{"formula": "Si2CGe", "sg": "P3m1", "xc": "r²SCAN", "density of states N(E) averaged over approximately E_F ± 0.4 eV [states/eV per atom]": 0.152}
{"formula": "SeTaTe3Ti", "sg": "P3m1", "xc": "vdW-DF2", "density of states N(E) averaged over approximately E_F ± 0.2 eV [states/eV per atom]": 0.778}
{"formula": "In2PtSr", "sg": "Cmcm", "case": "under +4.5% shear between [001] and [100]", "xc": "PBE", "density of states N(E) averaged over approximately E_F ± 0.2 eV [states/eV per atom]": 0.442, "E(ε) − E(0) [meV atom⁻¹]": 7.873, "τ [GPa]": 2.213}
{"formula": "SSeW", "sg": "P-3m1", "case": "P-3m1 configuration, 15% heteroatomic pairs", "xc": "GFN1-xTB (tight binding)", "remark": "doubtful: it relaxed to a cell whose proportions differ from the given one's by over 8%", "atomic volume [Å³ per atom]": 18}
{"formula": "B3InN4", "sg": "P-6m2", "xc": "rev-vdW-DF2", "density of states N(E) averaged over approximately E_F ± 0.2 eV [states/eV per atom]": 0.081}
{"formula": "ordered GaP0.25As0.75", "sg": "Amm2", "xc": "GFN1-xTB (tight binding)", "energy difference ΔE with respect to the Pmm2 ordered configuration [meV atom⁻¹]": 0.135}
{"formula": "B11 TiAg", "sg": "P4/nmm", "case": "+0.75% uniaxial strain along [001]", "xc": "PBEsol", "density of states N(E) averaged over approximately E_F ± 0.2 eV [states/eV per atom]": 0.513, "Fermi velocity averaged over the Fermi surface [10⁵ m/s]": 3.484, "E(ε) − E(0) [meV atom⁻¹]": 0.248, "uniaxial normal stress (compression negative) [GPa]": 0.611}
{"formula": "PdS6Ta2", "sg": "C2/m", "lab value": "volume = 19.25 Å³/atom (diffraction)", "xc": "vdW-DF-cx", "atomic volume [Å³ per atom]": 19}